DFT results

Formula & Space group & experiment & Method & Remark & Result \\
\hline
Br3 Cl1 K2 Sr1 & Pnnm & - & r²SCAN & - & crystallographic density D$_{x}$ 2.93 g cm⁻³; energy relative to the most stable decomposition products 19 meV per atom; cohesion energy 3.51 eV atom⁻¹ \\
Cu1 Pt2 Zn1 & I4/mmm & - & r²SCAN & - & net magnetic moment μ 0.0 μB per atom \\
surface made up of F–Si(O)–Si–SH dimers & - & - & VASP (PBE, initial state) & - & right-atom Si 2p BE shift 0.23 eV \\
sulvanite-type copper tantalum telluride & - & - & r2SCAN+rVV10 & - & theoretical VBM–CBM gap 1.2 eV \\
magnesium dichloride & R-3m & volume = 21.88 Å³/atom (diffraction) & HSE06+D3 & - & volume per atom 22 Å³ per atom \\
Ca1 Mg1 S2 & R-3m & - & HSE06 & - & theoretical VBM–CBM gap 3.8 eV \\
K2NaP & P63/mmc & - & HSE06 & - & theoretical VBM–CBM gap 1.0 eV \\
Cs2SnO2 & P21/c & - & r2SCAN+rVV10 & - & formation energy from the elements -1.6 eV atom⁻¹ \\
Ca1 Cl1 Cu1 O1 & Cmcm & - & r²SCAN & - & theoretical VBM–CBM gap 2.4 eV \\
(211) Pd1 Tl2 surface & I4/mcm & - & PBE & - & work function 3.8 eV \\
(010) barium monosilicide surface & Pnma & - & PBE & - & work function 2.4 eV \\
La3ThN4 & R-3m & - & PBE & - & theoretical VBM–CBM gap 0.0 eV \\
Cl1 La1 Te1 & P4/nmm & - & r2SCAN+rVV10 & - & crystallographic density D$_{x}$ 5.89 g cm⁻³; energy relative to the most stable decomposition products -24 meV per atom; cohesion energy 5.05 eV atom⁻¹ \\
SiO2: α-quartz with 2 H added, in charge state +2, structure 2d3e32 & - & - & our DFT code (PBEsol) & - & ΔE vs. initial structure -0.19 eV \\
GaAs on Ga3InAs4 at +0.3% strain, cation first & - & - & our DFT code (LDA) & positive if it keeps its carrier in the second material & CB offset 0.123 eV \\
Hg3 O5 Si1 & P2$_{1}$/m & - & HSE06 & - & theoretical VBM–CBM gap 1.9 eV \\